- vacancy-ordered double perovskite Cs2PtCl6 (Fm-3m): HSEsol theoretical band gap 3.51 eV [expt.: optical gap 2.16 eV (powder)]
- Ca2NbN3 (Cmc21): PBE theoretical band gap 2.75 eV
- Te18Cl2 (No. 5): r²SCAN+D4 theoretical band gap 0.70 eV
- Li2SiF6 (P312): r²SCAN0 theoretical band gap 12.51 eV
- CoAsO4 (No. 82): r²SCAN+U theoretical band gap 1.85 eV
- Ga2SO2(SO4)2F2 (Cm): r²SCAN+rVV10 theoretical band gap 3.83 eV
- ordered As2Te0.5Se2.5 (No. 8): HSE06 theoretical band gap 1.79 eV [expt.: As2Te0.5Se2.5 (alloy, amorphous): optical gap 1.13 eV (298 K, photon energy where absorption coefficient is about 8 cm-1, optical transmission)]
- ThZnAs2 (P3m1): HSE06 theoretical band gap 1.30 eV
- calcium niobium oxynitride (No. 26): HSE06 theoretical band gap 2.93 eV [expt.: CaNbO2N (alloy, Pnma): band gap 2.1 eV (optical absorption edge)]
- MoSBr (No. 216): optB86b-vdW theoretical band gap 0.85 eV
- LuYF6 (P-6): HSE06 theoretical band gap 10.38 eV
- ordered SrI0.5Cl1.5 (No. 156): DD-r²SCANH with spin-orbit coupling theoretical band gap 6.76 eV